Computed values

PBEsol+DMFT at 600 K, paramagnetic predicts that Bi2Fe4O9 [Pbam] (double counting: following, kelvin: 600) has a DMFT-calculated electronic gap of the paramagnet of 2.8 eV, a largest screened local moment along one axis from paramagnetic DMFT of 4.71 μ_B and a maximum DMFT instantaneous local moment √⟨m_z²⟩ of 4.74 μ_B. Experiment gives Bi2Fe4O9 (Pbam) a band gap of 2.1 eV (approximate value). HSE predicts that germanium(IV) selenide [R-3m] has a calculated smallest valence-to-conduction band separation at the same k-point of 0.81 eV. In the lab, GeSe2 (P21/c) shows a band gap of 2.5 eV (crystalline). Boltzmann equation in r2SCAN+rVV10 predicts that ilmenite NaSbO3 [R-3] has a proportion of κL due to wave-like phonon tunnelling at room temperature (Boltzmann equation, r2SCAN) of 2.07 %, an anisotropy factor κ_lat(max)/κ_lat(min) at room temperature from the BTE with the r2SCAN meta-GGA of 3.80, a minimum over directions of the lattice thermal conductivity κl at room temperature from r2SCAN Boltzmann transport of 3.35 W m⁻¹ K⁻¹, a ⟨Γ/ω⟩ (phonon BTE, r2SCAN, 300 K) of 1.29 % and an average κ_lat (r2SCAN+vdW, 300 K) of 9.6 W m⁻¹ K⁻¹. r²SCAN predicts that the (210) face of VMo3 [Fm-3m] has a surface energy γ of 3.38 J m⁻². r2SCAN+rVV10 predicts that K4SnSe4 [Pnma] has an atomic volume of 34.0 A^3/atom. r2SCAN+rVV10 gives the (10-10) face of Y3Pd2 [R-3] a work function of 3.38 eV. r²SCAN predicts that the (010) surface of BaCaSn2 [Cmcm] has a surface energy γ of 0.54 J m⁻². a photodiode's simulation (drift-diffusion, with HSE06's gap and carriers and r2SCAN's spectrum) predicts that Ag2BeGeS4 [I-4] has a bandwidth-efficiency product (BEP) of 0.00 GHz. r2SCAN, from the optical spectrum gives Hf5Si3N [P63/mcm] a Drude plasma energy ħω_p of 2.85 eV. r²SCAN gives FeCo4Al3 [Im-3m] a mass density of 6.85 g/cm3, an energy above the lowest-energy combination of other phases of 36 meV/atom, a cohesion energy of 4.72 eV per atom and a DOS at the Fermi level of 0.37 per eV per atom. r2SCAN, from the Fermi surface gives V2B [I4/mcm] a direction-averaged plasma frequency of 4.08 eV. r²SCAN predicts that ditantalum carbide [P-31m] has an atomic volume of 13.8 A^3/atom. Experimentally, Ta2C (P-3m1) has a volume of 13.77 Å³/atom (293 K, diffraction).